- HSbS2 (space group C2/m): LDA volume 19.4 Å³ per atom
- V3C (space group Cmcm, no. 63): HSE12s volume 10.4 Å³ per atom
- Ru5Ni (space group P-6m2, no. 187), pressurized to 10 GPa: PET-OMat-S (machine-learned potential) volume 12.9 Å³ per atom
- ordered Rb2Sr2As0.5P0.5Bi (space group I4mm, no. 107): HSE06 volume 43.3 Å³ per atom
- ordered Cd0.6Zn0.4Se0.6S0.2Te0.2 (space group Cm, no. 8), ε_[010] = -1%, uniaxial: r2SCAN volume 26.5 Å³ per atom
- ScAl4P5 (space group I-4, no. 82): PBEsol volume 21.4 Å³ per atom
- LuCo (space group P21/m): SevenNet-l3i5 (machine-learned potential) (remark: doubtful: it relaxed to a cell whose proportions differ from the given one's by over 8%) volume 18.3 Å³ per atom
- Ta2VRh (space group P4/mmm): optPBE-vdW volume 16.0 Å³ per atom
- ordered Sr0.5Ca0.5O (space group I41/amd, no. 141): r2SCAN volume 15.5 Å³ per atom
- TiAg (space group Pmma): HSE06 volume 17.4 Å³ per atom; vs lab value: TiAg (P4/mmm): volume 17.17 Å³/atom (diffraction)
- In7P2AsSb4 (space group R3m, no. 160): PET-OMAD-S (machine-learned potential) volume 30.9 Å³ per atom
- alpha-SnS (space group Pnma), +1% uniaxial strain along [001]: PBEsol (remark: doubtful: it relaxed to a cell whose proportions differ from the given one's by over 8%) volume 23.6 Å³ per atom; vs lab value: unstrained SnS (Pnma): volume 24.31 Å³/atom (diffraction)
- Ru2Ir2Co (space group Immm, no. 71): PET-OMat-S (machine-learned potential) volume 13.5 Å³ per atom
- Mo5RuAgAl (space group Pmm2): HSE06 volume 15.1 Å³ per atom
- delta′-NbN (space group P63/mmc), +1% biaxial strain in the (11-20) plane: r2SCAN volume 10.8 Å³ per atom; vs lab value: unstrained NbN (P63/mmc): volume 10.55 Å³/atom (diffraction)
- Ta5Fe (space group P4/mmm): LDA volume 16.0 Å³ per atom
- RuRh3Sn8 (space group P422): r2SCAN volume 19.7 Å³ per atom
- La3Y3InGa2Ge3 (space group C2, no. 5): PET-OMat-S (machine-learned potential) volume 26.4 Å³ per atom
- Cd2Ag3 (space group Immm, no. 71): optB88-vdW volume 18.9 Å³ per atom
- YRhCuSi2 (space group I-4m2): LDA volume 15.4 Å³ per atom
- AuInSTe (space group I212121, no. 24): PBEsol+D3(BJ) (remark: doubtful: it relaxed to a cell whose proportions differ from the given one's by over 8%) volume 26.8 Å³ per atom
- PbSi7C2Ge6 (space group Imm2, no. 44): PBEsol volume 18.5 Å³ per atom
- Sn2Ge3 (space group C2/m): GFN1-xTB (tight binding) volume 27.4 Å³ per atom
- RbY2TlS4 (space group P-6m2, no. 187): BEEF-vdW volume 27.5 Å³ per atom